- Ir7In (Fm-3m): GGA-PBEsol computed band-gap energy 0.00 eV
- Pt<sub>4</sub>Ge<sub>4</sub>TeS<sub>3</sub> (No. 146): PET-MAD-S 1.6 (machine-learned potential) polycrystalline shear wave velocity 2.725 km/s, θ<sub>D</sub>^el 343.2 K
- Mn<sub>3</sub>ZnC (No. 221), ε<sub>biax</sub> = -1.2% in the (110) plane: HSE computed band-gap energy 0.00 eV
- ZrNb<sub>3</sub>O<sub>6</sub> (No. 148): GGA-PBEsol elastic constant C<sub>33</sub> 220.1 GPa, elastic constant C<sub>44</sub> 81.59 GPa, Voigt-Reuss-Hill Poisson ratio ν<sub>VRH</sub> 0.308, isotropic aggregate V<sub>P</sub> 6.360 km/s, polycrystalline shear wave velocity 3.349 km/s, θ<sub>D</sub>^el 464.7 K
- TaGeSb (P4/nmm): PET-OMat-S (machine-learned potential) elastic constant C<sub>44</sub> 78.18 GPa, Voigt-Reuss-Hill Poisson ratio ν<sub>VRH</sub> 0.261, isotropic aggregate V<sub>P</sub> 4.568 km/s, polycrystalline shear wave velocity 2.596 km/s, θ<sub>D</sub>^el 319.3 K
- AgGeP (R3m): HSE computed band-gap energy 1.35 eV
- TaTiMo<sub>2</sub> (No. 12): HSE computed band-gap energy 0.00 eV
- Ta<sub>2</sub>W<sub>2</sub>Ru (No. 139): GGA-PBEsol ab-plane ρ × λ 9.661 10⁻¹⁶ Ω m², ρλ along the c-axis 13.64 10⁻¹⁶ Ω m², Voigt-Reuss-Hill Poisson ratio ν<sub>VRH</sub> 0.336, isotropic aggregate V<sub>P</sub> 4.932 km/s, polycrystalline shear wave velocity 2.450 km/s, θ<sub>D</sub>^el 325.1 K
- zinc-blende AlAs (F-43m), at 6 GPa: PET-OMAD-S (machine-learned potential) average volume per atom 21.2 Å^3/atom; vs expt.: AlAs (F-43m) at ambient pressure: volume = 22.67 Å³/atom (diffraction)
- Ni2AgSn2 (P3m1): PET-OMat-S (machine-learned potential) average volume per atom 17.4 Å^3/atom
- Hf<sub>2</sub>Cr<sub>3</sub>Mn (No. 166), +1.2% axial strain in the [11-20] direction: r²SCAN average volume per atom 14.5 Å^3/atom
- AsP (No. 164), external pressure of 2 GPa: HSE06+D3(BJ) density of states within about 0.2 eV of the Fermi energy 0.153 states/eV per atom, average Fermi velocity 8.686 10⁵ m/s